First-principles data

Compound	Space group	Case	Theory	Remark	Result	experiment
Zr2MoGe6	C222	-	r²SCAN	-	average volume per atom 17.0 Å^3/atom	-
Na2AuGaF6	C2/m	-0.5% (100) biaxial strain	HSE06	-	lattice parameter a 7.060 Å; unit-cell parameter b 8.754 Å; c 5.515 Å; theoretical density 4.808 g/cm3; mean NN distance 1.989 Å; min. Na–1NN distance 2.265 Å	-
ScAsS	P4/nmm	-	PET-OMat-S (machine-learned potential)	-	E_f -1.34 eV atom⁻¹	-
C4H6N4O4	R-3	at 6 GPa	MACE-MPA-0+D3(BJ) (machine-learned potential)	without LO-TO splitting	highest Γ-point phonon frequency 3422 cm⁻¹	-
FeCoSi	Pnma	+2.4% (010) biaxial strain	PBEsol	-	net magnetization 0.66 Bohr magnetons per atom	-
HfNbS4	P2/m	-	r²SCAN+D3(BJ)	-	E_f -1.53 eV atom⁻¹	-
C4H7I2NTe2	Cc	-	r²SCAN	-	polycrystalline shear wave velocity 1.107 km s⁻¹; Debye characteristic temperature from elastic data 140.9 K	-
Nb2In	I4/mmm	-	HSE06	without LO-TO splitting	highest Γ-point phonon frequency 220 cm⁻¹	-
PbRuO3	P21/m	-	HSEsol	-	compression modulus 90 GPa	PbRuO3 (orthorhombic perovskite Pbnm, Pnma): bulk modulus 189.8 GPa (powder, 300 K, synchrotron XRD in diamond anvil cell)
ZrMoN2	P-6	-	rev-vdW-DF2	-	calculated VBM–CBM gap 0.00 eV	-
NiWAs2	P63/mmc	-	r²SCAN	-	theoretical density 10.71 g/cm3; mean NN distance 2.441 Å; lattice parameter a 3.480 Å; c 11.60 Å; ⟨d⟩ from the As site to its 6 NNs 2.480 Å	-
Zr3Ir2Si4	C2/m	-	PBEsol	-	E_f -0.97 eV atom⁻¹	-
BaRuCoO6	P-31m	-	HSE06	-	net magnetization 0.17 Bohr magnetons per atom	-
InGa2	I4/mmm	+1% (001) biaxial strain	r²SCAN+SOC	doubtful: the k-mesh, or the interpolation on it, may be too coarse	energy difference ΔE with respect to the unstrained lattice 1.789 meV atom⁻¹; mean in-plane stress σ_∥ (positive = tensile) 0.918 GPa	-
Zr3AlN	Cmcm	+3% strain applied along the [001] axis	HSEsol	-	average volume per atom 17.3 Å^3/atom	-
Ti3Mo5	P4/mmm	-	WC	-	electronic density of states near the Fermi level (within about 0.2 eV) 1.073 states/eV per atom	-